First-principles data

monoclinic Si₈C₅Ge₃ (Pm), under an applied pressure of 5 GPa; GFN1-xTB (tight binding) (remark: doubtful: it relaxed to a cell whose proportions differ from the given one's by over 8%); volume per atom 14.2 Å³/atom
hexagonal SbNbSe₂Te₂ (P-6m2); PBE+D3(BJ); volume per atom 24.3 Å³/atom
tetragonal mercury thioindate (I-4); PET-OMat-S (machine-learned potential); lowest zone-center optical phonon frequency (negative if imaginary) 48.39 cm-1
YBiMn2O7 (Imma); PBE+U; largest local spin magnetic moment μ_spin 3.230 Bohr magnetons
rhombohedral LiAgTa₂O₆ (R3), biaxially strained by -3% in the (0001) plane; MACE-MPA-0 (machine-learned potential); volume per atom 11.5 Å³/atom
CaZn3O4 (Fmm2), I-42m order; HSE06@PBE; calculated electronic band gap 3.16 eV
orthorhombic In₄O₄TeSe (Cmmm), lattice fixed to that of Bi₄O₄TeSe; PBE; average DOS within approximately ±0.2 eV of the Fermi level 0.292 states/eV per atom
Eu3ReC7 (Cmcm); PBE+U; largest local spin magnetic moment μ_spin 6.730 Bohr magnetons
wurtzite GaP (P63mc); WC; electron effective mass 0.17 m_0 [observed: GaP (zincblende, F-43m): electron mass = 0.35 m_e (X minimum)]
SrFe3Ti4O12 (Im-3); r2SCAN; magnetic moment per atom 0.60 Bohr magnetons per atom
orthorhombic Ti₅NiBSi₂ (Amm2), (001) plane strained biaxially by +2%, remaining dimensions unchanged; WC; calculated electronic band gap 0.00 eV
rock-salt SnSb (Fm-3m), +1.6% biaxial strain in the (001) plane; PBEsol; average DOS within approximately ±0.2 eV of the Fermi level 0.469 states/eV per atom; mean magnitude of the group velocity on the Fermi surface 13.16 10⁵ m/s; total energy per atom referenced to zero strain 6.784 meV/atom; average in-plane stress (tensile positive) 2.272 GPa
diamond cubic elemental silicon (Fd-3m); r2SCAN; volume per atom 20.2 Å³/atom [observed: volume = 20.02 Å³/atom (diffraction)]
monoclinic ordered Sn₀.₂₅Ge₀.₇₅S₀.₂₅Se₀.₇₅ (Pm); PBEsol; mh* (harmonic average over directions) 0.300 m_0
trigonal CaMg₂Bi₂ (P-3m1), ε_[0001] = -1.5%, uniaxial; LDA (VWN); calculated electronic band gap 0.39 eV
Cu2S (Fm-3m); PBE+D4; B0 112 GPa
orthorhombic Fe₄Co₃Pt (Cmmm); r2SCAN; volume per atom 12.1 Å³/atom
rhombohedral sodium metaphosphate (R3m), lattice fixed to that of AgPO₃; LDA; calculated direct gap Eg,dir 2.953 eV
HfSn₂S₃Se₃, 2D sheet; LDA (remark: doubtful); IP 6.45 eV
tetragonal ordered SnZnSe₁.₅Te₀.₅ (P4/mmm); SevenNet-0 (machine-learned potential); enthalpy of formation -0.34 eV atom⁻¹
Na4SnS4 (P-421c), +2% uniaxial strain along [110], other dimensions held; r2SCAN; electron effective mass 0.36 m_0
hexagonal NbMoN₂ (P6₃/mmc), biaxially strained by +3% in the (0001) plane; PBE; strain component in the direction normal to (0001) -1.488 %
defect chalcopyrite ZnGa2S4 (I-4); GLLB-SC; mh* (harmonic average over directions) 0.505 m_0
tetragonal PtPdSi (P4/nmm); PBE; volume per atom 15.7 Å³/atom
SrBaRu2O6 (Fm-3m); PBEsol; average DOS within approximately ±0.2 eV of the Fermi level 0.582 states/eV per atom; spin polarisation in the vicinity of the Fermi level 11.61 %
MgSiO3 (R3c), +2.4% biaxial strain in the (0001) plane; RPBE; mh* (harmonic average over directions) 1.931 m_0
Li2O (Fm-3m); GW (G0W0 from PBE); calculated direct gap Eg,dir 7.966 eV
hexagonal LuRu₃B₂ (P6/mmm), biaxially strained by +3% in the (0001) plane; LDA; average DOS within approximately ±0.2 eV of the Fermi level 0.670 states/eV per atom
trigonal ordered HgS₀.₅Se₀.₂₅Te₀.₂₅ (P3m1), P3m1 atomic arrangement with 10% mixed pairs; MACE-MPA-0 (machine-learned potential); enthalpy of formation -0.14 eV atom⁻¹
WHf2SnS8 (C2/m); PBEsol; average DOS within approximately ±0.4 eV of the Fermi level 0.327 states/eV per atom
alpha-zirconium chloronitride; LDA; calculated direct gap Eg,dir 1.768 eV [observed: ZrNCl (R-3m): smallest direct gap = 3.4 eV (at an unstated temperature, by optical absorption)]
orthorhombic barium titanium oxide, biaxially strained by -1.5% in the (010) plane; PBEsol (remark: without LO-TO splitting); highest-frequency Γ mode without LO–TO splitting 502 cm-1 [observed: unstrained BaTiO3 (Amm2): highest zone-centre phonon = 532 cm⁻¹ (Raman scattering)]